Computed values

| crystal | space group | case | theory | volume [Å3/atom] | experiment |
|---|---|---|---|---|---|
| Pb4SnSe5 | I4/mmm | -2% biaxial strain in the (001) plane | PET-OMAD-S (machine-learned potential) | 27.0 | - |
| nickel disilicide | I4/mcm, #140 | (001) plane strained biaxially by +1.6% | r²SCAN | 12.5 | unstrained NiSi2 (Fm-3m): volume 13.17 Å³/atom (diffraction) |
| bcc elemental tantalum | - | under an applied pressure of 12 GPa | SevenNet-0 (machine-learned potential) | 17.3 | Ta (Im-3m) at ambient pressure: volume 18.06 Å³/atom (diffraction) |
| SrCaSbI | Pmmm, #47 | - | PET-OMAD-S (machine-learned potential) | 34.5 | - |
| Ba₃BPO₇ | P6₃mc, #186 | uniaxial strain ε = +0.75% along [0001] | GGA-PBE | 16.6 | - |
| Nb₃TiO₈ | Cmmm, #65 | uniaxial strain ε = -4.5% along [010] | GGA-PBE | 11.4 | - |
| TaNbN | P3m1, #156 | - | PET-OMAD-S (machine-learned potential) | 13.2 | - |
| NaCl-type lanthanum mononitride | - | - | rev-vdW-DF2 | 18.7 | volume 18.30 Å³/atom (diffraction) |